Q: What does r2SCAN give for cubic BaPdSn in P213, #198?
A: The length of lattice vector a is 7.157 Å, the density is 6.567 g/cm3, the mean nearest-neighbour distance is 2.828 Å and the shortest interatomic distance is 2.592 Å.

Q: What does r2SCAN give for hexagonal Ba4Rh2AuZn in P-6m2, #187?
A: The length of lattice vector a is 4.552 Å and the cell length c is 16.99 Å.

Q: What does r2SCAN give for a zirconium-for-titanium substitution (site 2 of 2) in orthorhombic Ti3NbGe8 in C222, #21 (substitution level 1/6)?
A: The length of lattice vector a is 8.679 Å, the unit cell dimension b is 8.843 Å, the cell length c is 5.061 Å, the avg. dopant–NN distance (10 neighbors) is 2.849 Å and the ΔV_atom/V_atom is 1.842 %.

Q: What does r2SCAN give for a gallium-for-germanium substitution in tetragonal Ni5GeSi in P4/mmm, #123 (substitution level 1/4)?
A: The length of lattice vector a is 3.622 Å, the cell length c is 6.127 Å, the avg. dopant–NN distance (12 neighbors) is 2.519 Å and the ΔV_atom/V_atom is 0.079 %.

Task: estimate the r2SCAN result for orthorhombic CaTi2O4 in Cmcm, #63.
Answer: length of lattice vector a 3.071 Å, unit cell dimension b 9.705 Å and cell length c 10.03 Å
As measured, CaTi2O4 (Cmcm) has a = 3.136, b = 9.727, c = 9.976 Å (diffraction, on the paper's own axes).

Task: estimate the r2SCAN result for Pt substituting for Rh in Sr5RhAg2 in P-1 (1 in 4).
Answer: length of lattice vector a 7.511 Å, unit cell dimension b 8.409 Å, cell length c 9.885 Å, avg. dopant–NN distance (6 neighbors) 3.007 Å and ΔV_atom/V_atom 0.553 %

Q: What does PBEsol give for Gd substituting for Nd in NdPt2 in Fd-3m (1 in 8)?
A: The length of lattice vector a is 7.655 Å, the avg. dopant–NN distance (16 neighbors) is 3.206 Å and the ΔV_atom/V_atom is -0.260 %.

Q: What does r2SCAN give for Si substituting for C in Nb2C in P-3m1 (1 in 9)?
A: The length of lattice vector a is 3.173 Å, the cell length c is 5.002 Å, the avg. dopant–NN distance (6 neighbors) is 2.371 Å and the ΔV_atom/V_atom is 3.041 %.

Q: What does r2SCAN give for a sulfur-for-boron substitution in hP6-WB2 (substitution level 1/16)?
A: The length of lattice vector a is 2.951 Å, the cell length c is 7.765 Å, the avg. dopant–NN distance (3 neighbors) is 1.989 Å and the ΔV_atom/V_atom is 2.208 %.

Q: What does HSE06 give for orthorhombic Rb2SnAs2 in Ibam, #72?
A: The length of lattice vector a is 7.539 Å, the unit cell dimension b is 14.10 Å and the cell length c is 6.982 Å.
Experiment gives it a = 7.454, b = 13.974, c = 6.942 Å (diffraction, on the paper's own axes).

Task: estimate the HSE06 result for a magnesium-for-zinc substitution in pyrite-type ZnO2 (doped with 12.5% magnesium).
Answer: length of lattice vector a 4.879 Å, avg. dopant–NN distance (6 neighbors) 2.088 Å and ΔV_atom/V_atom -0.370 %

Task: estimate the r2SCAN result for monoclinic ordered Sn0.375Si0.625 in Pm, #6.
Answer: length of lattice vector a 5.877 Å, unit cell dimension b 4.143 Å and cell length c 8.272 Å

Task: estimate the r2SCAN result for WGe2 in Pnma.
Answer: length of lattice vector a 6.379 Å, unit cell dimension b 3.467 Å, cell length c 8.539 Å, density 11.57 g/cm3, mean nearest-neighbour distance 2.590 Å and shortest interatomic distance 2.528 Å
In experiments on WGe2 (Pnma), a = 6.399, b = 3.445, c = 8.544 Å (ICSD cell quoted in a database entry, on the paper's own axes). In experiments on WGe2 (MoSi2 type, I4/mmm), the density is 12.1 g/cm³ (X-ray density, Ge-rich limit of homogeneity range, X-ray powder diffraction).

Q: What does r2SCAN give for monoclinic RbNaZnS2 in C2/c, #15?
A: The length of lattice vector a is 8.076 Å, the unit cell dimension b is 11.72 Å and the cell length c is 6.423 Å.

Task: estimate the r2SCAN result for Zn substituting for Al (next to 4 P) in InAl3P3Sb in R3m (1 in 12).
Answer: length of lattice vector a 4.041 Å, cell length c 40.32 Å, avg. dopant–NN distance (4 neighbors) 2.417 Å and ΔV_atom/V_atom -0.483 %

Task: estimate the PBEsol result for Mg3Sc4Se8 in C2/m.
Answer: length of lattice vector a 10.78 Å, unit cell dimension b 10.77 Å and cell length c 7.609 Å

Task: estimate the r2SCAN result for P substituting for Sb (8-fold site) in Zr5Sb4 in P63/mcm (1 in 16).
Answer: length of lattice vector a 8.751 Å, cell length c 5.956 Å, avg. dopant–NN distance (8 neighbors) 2.762 Å and ΔV_atom/V_atom -1.461 %

Q: What does HSE06 give for a chlorine-for-bromine substitution (next to 1 Fe) in tetragonal Cs3FeBr5 in I4/mcm, #140 (substitution level 1/20)?
A: The length of lattice vector a is 9.830 Å, the cell length c is 15.33 Å, the mean nearest-neighbor distance dNN of the dopant site is 2.289 Å and the ΔV_atom/V_atom is -0.512 %.

Q: What does r2SCAN+D3(BJ) give for a rhodium-for-selenium substitution (site 2 of 2) in rhombohedral InSe (substitution level 1/14)?
A: The length of lattice vector a is 4.032 Å, the cell length c is 23.98 Å, the avg. dopant–NN distance (3 neighbors) is 2.587 Å and the ΔV_atom/V_atom is -5.084 %.

Task: estimate the r2SCAN result for a selenium-for-tellurium substitution (next to 3 Ca and 3 La) in hexagonal CaLa3Te4 in P63/mmc, #194 (doped with 12.5% selenium).
Answer: length of lattice vector a 4.481 Å, cell length c 30.61 Å, avg. dopant–NN distance (6 neighbors) 3.097 Å and ΔV_atom/V_atom -2.321 %

Q: What does r2SCAN give for tetragonal Fe4CoPt3 in I4/mmm, #139?
A: The length of lattice vector a is 3.878 Å, the cell length c is 14.23 Å, the density is 13.46 g/cm3, the mean nearest-neighbour distance is 2.608 Å and the shortest interatomic distance is 2.586 Å.

Q: What does r2SCAN give for Ti4CuAl3 in P4/mmm?
A: The length of lattice vector a is 2.808 Å and the cell length c is 15.78 Å.

Task: estimate the r2SCAN result for a gold-for-copper substitution in infinite-layer SrCuO2 in P4/mmm, #123 (substitution level 1/8).
Answer: length of lattice vector a 3.949 Å, cell length c 3.436 Å, avg. dopant–NN distance (4 neighbors) 2.048 Å and ΔV_atom/V_atom 1.810 %

Q: What does r2SCAN give for a beryllium-for-magnesium substitution (next to 1 S and 3 Se) in monoclinic MgCdSSe in Cm, #8 (substitution level 1/8)?
A: The length of lattice vector a is 15.27 Å, the unit cell dimension b is 4.155 Å, the cell length c is 7.174 Å, the avg. dopant–NN distance (4 neighbors) is 2.269 Å and the ΔV_atom/V_atom is -2.508 %.

Task: estimate the r2SCAN result for hexagonal Ti4ZnGeC2 in P-6m2, #187.
Answer: length of lattice vector a 3.067 Å and cell length c 13.26 Å

Task: estimate the r2SCAN result for a zinc-for-magnesium substitution in tetragonal BaCa2Mg in P4/mmm, #123 (substitution level 1/8).
Answer: length of lattice vector a 3.970 Å, cell length c 10.60 Å, avg. dopant–NN distance (8 neighbors) 3.306 Å and ΔV_atom/V_atom -1.426 %

Task: estimate the r2SCAN result for Se substituting for Sc in wolframite-type ScTaO4 in P2/c (1 in 4).
Answer: length of lattice vector a 4.855 Å, unit cell dimension b 5.729 Å, cell length c 5.174 Å, avg. dopant–NN distance (6 neighbors) 2.256 Å and ΔV_atom/V_atom 2.760 %

Task: estimate the r2SCAN result for a rhenium-for-tantalum substitution in trigonal TaB2 in P-3m1, #164 (substitution level 1/18).
Answer: length of lattice vector a 3.082 Å, cell length c 3.317 Å, avg. dopant–NN distance (12 neighbors) 2.425 Å and ΔV_atom/V_atom -0.258 %

Q: What does r2SCAN+rVV10 give for trigonal CoTeS in P3m1, #156?
A: The length of lattice vector a is 3.472 Å, the cell length c is 5.399 Å, the density is 6.439 g/cm3, the mean nearest-neighbour distance is 2.342 Å and the average layer-to-layer distance is 5.399 Å.

Task: estimate the r2SCAN result for a silver-for-niobium substitution (site 2 of 2) in monoclinic Nb6C5 (substitution level 1/18).
Answer: length of lattice vector a 5.515 Å, unit cell dimension b 9.523 Å, cell length c 5.506 Å and ΔV_atom/V_atom 1.132 %

Task: estimate the r2SCAN result for a bismuth-for-lead substitution (site 3 of 3) in trigonal Pb3TiSn2O9 in P3m1, #156 (substitution level 1/6).
Answer: length of lattice vector a 5.766 Å, cell length c 7.120 Å, avg. dopant–NN distance (3 neighbors) 2.236 Å and ΔV_atom/V_atom 2.449 %

Task: estimate the PBEsol result for a titanium-for-yttrium substitution in rhombohedral LaYO2 in R-3m, #166 (substitution level 1/7).
Answer: length of lattice vector a 3.814 Å, cell length c 19.05 Å, avg. dopant–NN distance (2 neighbors) 1.895 Å and ΔV_atom/V_atom -1.626 %